First-principles data

crystal & space group & system & method & result & measured \\
\hline
Pt & Fm-3m & - & DFT-r2SCAN & elastic constant C44 62.77 GPa; ν_VRH 0.406; longitudinal sound speed in the polycrystalline material 4.055 km s⁻¹; vt (polycrystal) 1.612 km s⁻¹; elastic-constant Debye temperature TD 218.9 K & C44 = 76.5 GPa (fcc), Poisson's ratio = 0.38 (fcc, commercial purity), longitudinal speed of sound = 4080 m/s (fcc, 293 K), transverse speed of sound = 1730 m/s (293 K), Debye temperature = 240 K (fcc) \\
rutile-type ZrO2 & P42/mnm & - & rigid-ion Morse (force field) & mean atomic volume 13 A^3/atom & ZrO2 (P21/c): volume = 11.72 Å³/atom (diffraction) \\
MgSiAs2 & R-3m & ε_biax = +1% in the (0001) plane & DFT-PBEsol & relative change in the (0001) interplanar spacing -0.689 % & - \\
MgZnF4 & I41/amd & - & PET-MAD-S 1.6 (machine-learned potential) & ΔHf -3.1 eV/atom & - \\